| Formula | Symmetry | System | lab value | Method | Remark | Result |
|---|---|---|---|---|---|---|
| CuAl2-type AgIn2 | - | - | - | r2SCAN | - | density of states within about 0.2 eV of the Fermi level 0.378 states/eV per atom |
| fcc silver | - | - | - | r2SCAN | - | density of states within about 0.4 eV of the Fermi level 0.273 states/eV per atom |
| NbW3S7Se | P3m1, trigonal | neutral vacant S site (site 7 of 7), 36-atom cell | - | r2SCAN+D3(BJ) | doubtful: the average over energy may be far from the value at the Fermi level itself, and can even change the other way | density of states within about 0.4 eV of the Fermi level 0.171 states/eV per atom |
| Ti7PtSi8 | Pm | As substituting for Si (site 1 of 8), 1 in 16 | - | PBEsol | doubtful: it includes the strain energy of another functional's geometry | substitution energy 0.53 eV |
| Y2Sc3AlN6 | Cm, monoclinic | neutral vacant N site (next to 1 Sc and 4 Y), 36-atom cell, from the pure elements | - | PET-OMAD-S (machine-learned potential) | - | defect formation energy 3.43 eV |
| Ga2TeSe | P-3m1 | - | GaTe0.5Se0.5 (alloy, monoclinic, C2/m): band gap = 1.8 eV (nanostructure, photoluminescence) | HSE06 | - | computed widest gap near the Fermi level 1.153 eV; computed gap between filled and empty levels 1.153 eV |
| FePdSn3Pb | C2, monoclinic | - | - | PBEsol | - | net moment 0.25 μB/atom |
| Ga2PAs | C2/m | (100) surface, 19.7 Å film | - | PBE | - | ionization energy 4.49 eV |
| TiPdSi2 | P2_1/m, monoclinic | (010) face, 7.0 Å film | - | PBEsol | - | density of states within about 0.2 eV of the Fermi level 0.615 states/eV per atom |
| YAuGe | P63mc | (11-20) surface, 6.6 Å film | - | PET-OMat-S (machine-learned potential) | - | surface energy 1.14 J/m2 |
| InAlN2 | I-42d, tetragonal | Pb on the In site, under +1.2% of biaxial strain in the (001) plane (on the ordered crystal's own axes), 1 in 8 | Al0.5In0.5N (alloy, wurtzite, P63mc): optical gap = 2.56 eV (film, sputtered on sapphire, degenerate n-type 10^20-10^21 cm-3, Burstein-Moss shifted) | HSE06 | - | computed widest gap near the Fermi level 1.464 eV; computed gap between filled and empty levels 0.000 eV |
| MgZnO2 | P3m1, trigonal | neutral vacant Mg site, under +2% of biaxial strain in the (0001) plane, 36-atom cell | - | PBE | - | net spin moment of the cell 1.997 μB; largest spin moment on one atom 0.325 μB |
| Li2ZnSi3 | P3m1, trigonal | (11-20) face, 4.1 Å film | - | PBEsol | - | ionization energy 3.88 eV |
| Cs2PbCdCl6 | P4/mmm | Se substituting for Cl (next to 1 Cd and 1 Pb), 1 in 24 | - | PBE | - | lattice constant a 7.788 Å; lattice constant c 5.633 Å; mean distance from the doped site to its 2 nearest neighbours 2.791 Å; change in volume per atom 0.953 % |
| gamma-Si3N4 | Fd-3m | Al substituting for Si (6-fold site), 1 in 12 | - | PBE+D3 | doubtful: it includes the strain energy of another functional's geometry | substitution energy 1.30 eV |
| HfSnPtSe6 | P3m1 | neutral Hf-on-Pt antisite, 36-atom cell, from the pure elements | - | PET-OMat-S (machine-learned potential) | doubtful: it includes the strain energy of another functional's geometry | defect formation energy -1.52 eV |